Calculated properties

| crystal | space group | case | theory | remark | result | experimental value |
|---|---|---|---|---|---|---|
| cubic perovskite WSrO₃ | - | lattice fixed to that of BaWO₃ | r2SCAN meta-GGA | - | bulk modulus B_0 173 GPa | - |
| Pb2SSe | Pmmn | - | DFT (PBE) | - | volume 28.6 Å³ per atom | - |
| Ni₄Co₂PdMn | Pmm2, no. 25 | - | PET-OMat-S (machine-learned potential) | - | G_VRH 80.01 GPa; VRH Young's modulus 206.5 GPa; ν (Hill average) 0.290; aggregate compressional wave velocity V_P 5.431 km s⁻¹; isotropic aggregate V_S 2.951 km s⁻¹; elastic Debye temperature θ_D 432.9 K | - |
| B₃N₂As | Cm, no. 8 | - | GFN1-xTB (tight binding) | - | computed direct band gap 2.134 eV | - |
| ordered Ga₀.₅Al₀.₅N | Pmn2₁, no. 31 | - | HSE06@PBE | - | computed direct band gap 4.035 eV | - |
| CaLiP | P6̄2m, no. 189 | +1% equibiaxial strain in (0001) | DFT (PBEsol) | - | out-of-plane strain normal to (0001) -0.443 % | - |
| TaBiBr₈ | P2/m, no. 10 | - | PBE+D3(BJ) | doubtful | conduction-band effective mass 0.58 m_0 | - |
| Sc₂YN₃ | I4/mmm, no. 139 | - | AM05 | - | computed band-gap energy 0.00 eV | - |
| BiCuS₂ | Pnma, no. 62 | - | RPBE | - | volume 24.0 Å³ per atom | volume = 21.81 Å³/atom (diffraction) |
| Au₃PtCo₂Fe₂ | P4mm, no. 99 | - | MACE-MPA-0 (machine-learned potential) | - | elastic tensor component C44 49.52 GPa | - |
| half-Heusler NiHfSi | - | - | SevenNet-0 (machine-learned potential) | - | bulk modulus B_0 152 GPa | - |
| defect chalcopyrite Ga₂HgSe₄ | - | +1% equibiaxial strain in (001) | DFT-LDA | - | computed band-gap energy 0.81 eV | unstrained Ga2HgSe4 (I-4): band gap = 1.95 eV |